Computed values

PBEsol run on TiCo2Mn (space group Fm-3m) (remark: doubtful) finished: near-Fermi-level density of states (DOS, window half-width ≈ 0.2 eV) = 0.474 states/eV per atom, DOS spin polarization near EF = 43.17 %
r2SCAN run on Cd-Au compound Cd2Au (space group I4/mcm) finished: near-Fermi-level density of states (DOS, window half-width ≈ 0.2 eV) = 0.348 states/eV per atom
PBE run on tantalum molybdenum selenide (TaMoSe4) (space group P-6m2) (remark: doubtful: it includes the strain energy of another functional's geometry) finished: heat of formation = -0.73 eV atom⁻¹
HSE06@PBE run on B1 N1 (space group P-6m2), uniaxial strain ε = +1% along [11-20] finished: calculated Eg (direct) = 5.797 eV; vs expt.: B1 N1 (hexagonal layered, P63/mmc): smallest direct gap = 6.36 eV (film, 300 K, photocurrent excitation spectroscopy)
PBE run on gallium aluminum nitride (GaAl2N3) (space group Cm), +3% [100] uniaxial strain, lateral dimensions fixed finished: mean nearest-neighbour (NN) spacing = 1.928 Å, shortest Al–X distance (X in the first shell) = 1.912 Å, distance from aluminum to the furthest atom in its first coordination sphere = 1.956 Å
B3LYP run on lanthanum lutetium oxide (LaLuO3) (space group P3m1) finished: calculated Eg (direct) = 6.445 eV; vs expt.: LaLuO3 (perovskite, Pnma): optical gap = 5.6 eV
PBEsol run on C4 Cd1 N4 S4 Zn1 (space group I-4), -2.4% (001) biaxial strain finished: a = 10.76 Å, unit cell dimension c = 4.894 Å, crystallographic density Dx = 2.402 g cm⁻³, mean nearest-neighbour (NN) spacing = 1.458 Å, shortest C–X distance (X in the first shell) = 1.175 Å, distance from carbon to the furthest atom in its first coordination sphere = 1.175 Å; vs expt.: unstrained C4 Cd1 N4 S4 Zn1 (I-4): a = 11.135, c = 4.376 Å (X-ray diffraction)
WC run on B2 PtMn (remark: not the ground state) finished: magnetic moment per atom = 2.20 μB/atom
PBE run on CuCrO2 (space group R-3m) (remark: not the ground state) finished: highest spin magnetic moment among all atomic sites = 2.844 μ_B; vs expt.: ordered moment = 2.8 μB (single crystal, for Cr, 5 K, neutron diffraction)
PET-OMAD-S (machine-learned potential) run on silver iodide (AgI) (space group Pm-3m) (remark: doubtful: the cell is unstable against strain in DFT) finished: C11 = 82.68 GPa, C12 = 21.24 GPa, C44 = -21.29 GPa
rigid-ion Morse (force field) run on MgZnO2 (space group Pmmn), +1% biaxial strain in the (010) plane finished: ΔE vs. the undeformed cell = 1.854 meV/atom, average in-plane stress (tensile positive) = 3.126 GPa
LDA run on palladium tantalum niobium telluride (PdTaNbTe6), freestanding sheet (remark: doubtful) finished: heat of formation = -0.33 eV atom⁻¹
LDA run on Li-Mg-Hg compound LiMg2Hg (space group Fm-3m), cell parameters taken from LiMg2Tl finished: near-Fermi-level density of states (DOS, window half-width ≈ 0.2 eV) = 0.265 states/eV per atom, average electron speed at the Fermi level = 10.98 10⁵ m/s
LDA run on aluminum gallium arsenide (Al4Ga3As7) (space group R3m), shear strain of +0.75% between the [1-100] and [0001] directions finished: me* = 0.05 m₀
LDA run on Ta3NbO10 (space group Pm), +2.4% biaxial strain in the (001) plane finished: distance from tantalum to the furthest atom in its first coordination sphere = 2.024 Å, strain perpendicular to the (001) plane = -0.314 %
rev-vdW-DF2 run on tetragonal SnO, optimized from Cmce configuration 2 finished: energy difference ΔE with respect to Cmce (form 1) = -118.7 meV/atom
PET-OMat-S (machine-learned potential) run on Ge1 Si2 (space group P3m1), uniaxial strain ε = -3% along [0001] finished: volume = 21.0 Å3/atom
PET-MAD-S 1.6 (machine-learned potential) run on ordered Cd0.75Zn0.25S (space group Pm), +0.5% (001) biaxial strain finished: volume = 23.9 Å3/atom
PBEsol run on O6 Si2 Zr1 (space group C222), uniaxial strain ε = -3% along [010] finished: distance from zirconium to the furthest atom in its first coordination sphere = 1.944 Å, strain averaged over the two transverse directions = 1.023 %
r2SCAN run on In-Mo compound InMo (space group Pm-3m) finished: volume = 17.8 Å3/atom
PET-OMat-S (machine-learned potential) run on ordered Ba0.5Ca0.5Si2 (space group P-3m1) finished: volume = 23.5 Å3/atom
r2SCAN+rVV10 run on cinnabar-type HgTe finished: volume = 31.2 Å3/atom; vs expt.: HgTe (F-43m): volume = 33.70 Å³/atom (diffraction)
r2SCAN run on Ni-Au-Cu compound NiAu2Cu (space group C2/m), under 3 GPa pressure (remark: doubtful) finished: near-Fermi-level density of states (DOS, window half-width ≈ 0.2 eV) = 0.527 states/eV per atom
rev-vdW-DF2 run on S1 Se1 W1 (space group P-6m2), P-6m2 atomic arrangement with 35% mixed pairs (remark: doubtful: it includes the strain energy of another functional's geometry) finished: ΔE relative to the P-6m2 ordered structure (30% unlike pairs) = -1.844 meV/atom